Computed values

compound, space group, case, experimental value, functional, remark, result
SnMgO2, P4mm, -, -, r2SCAN+D3(BJ), -, a 3.815 Å; length of lattice vector c 4.735 Å; volumetric mass density 4.217 g/cm3; ⟨dNN⟩ 2.035 Å; distance from magnesium to the closest atom in its first coordination shell 1.984 Å; first-shell Mg bond distance (max.) 1.984 Å
RuP2, Pnnm, on the lattice of RuAs2, -, PBE, -, ⟨dNN⟩ 2.443 Å; average P-site bond length (4 nearest neighbors) 2.477 Å
beta-Si3N4, P63/m, -, Si3N4 (amorphous): band gap 5.0 eV (298 K), PBE, -, theoretical E_gap 4.3 eV
SnGeO3, R32, -, -, PBE, without LO-TO splitting, highest phonon wavenumber at q = 0 (without LO–TO splitting) 583 cm^-1
tetragonal Pb2SnTiO6, #99, at 12 GPa, -, PBEsol, -, a 3.922 Å; length of lattice vector c 7.892 Å; volumetric mass density 9.260 g/cm3; ⟨dNN⟩ 2.061 Å; distance from tin to the closest atom in its first coordination shell 1.977 Å; first-shell Sn bond distance (max.) 2.113 Å
hexagonal Co5Cu3, #187, -, -, PBE, -, atomic volume 11 Å3/atom
In2GaN2Sb, P3m1, -, -, PBE, -, atomic volume 20 Å3/atom
monoclinic GeSi2O6, #5, -, -, GW (G0W0 from PBE), -, theoretical E_gap 7.7 eV
tetragonal MgPbO2, #129, -1.6% uniaxial strain along [001], -, PET-OMAD-S (machine-learned potential), -, strain energy 0.654 meV per atom; longitudinal stress in uniaxial tension (+) or compression (−) -0.830 GPa
hexagonal TaRuC2, #187, at 3 GPa, -, RPBE, -, total density of states (TDOS) at EF 0.678 states/eV per atom; average band velocity magnitude at EF 2.336 10⁵ m/s
tetragonal Cs2GeBrI5, #107, on the lattice of Cs2SnBrI5, -, PBEsol, -, ⟨dNN⟩ 2.993 Å; average Ge-site bond length (6 nearest neighbors) 2.724 Å
La2Mn3Ir3Ge4, P2/m, -, -, PBEsol, -, formation energy per atom -0.5 eV per atom
KFe2As2, I4/mmm, -, -, PBE, doubtful, atomic volume 20 Å3/atom
monoclinic potassium hexabromostannate(IV), -, "-1.5% biaxial strain in the (001) plane, other dimensions held", -, r2SCAN, -, ⟨dNN⟩ 2.779 Å; distance from tin to the closest atom in its first coordination shell 2.619 Å; first-shell Sn bond distance (max.) 2.630 Å
monoclinic CrF2 (chromous fluoride), #14, -, -, PBEsol, -, theoretical E_gap 0.7 eV
beta′-AgCd, -, -, volume 18.46 Å³/atom (diffraction), PET-MAD-S 1.6 (machine-learned potential), -, atomic volume 19 Å3/atom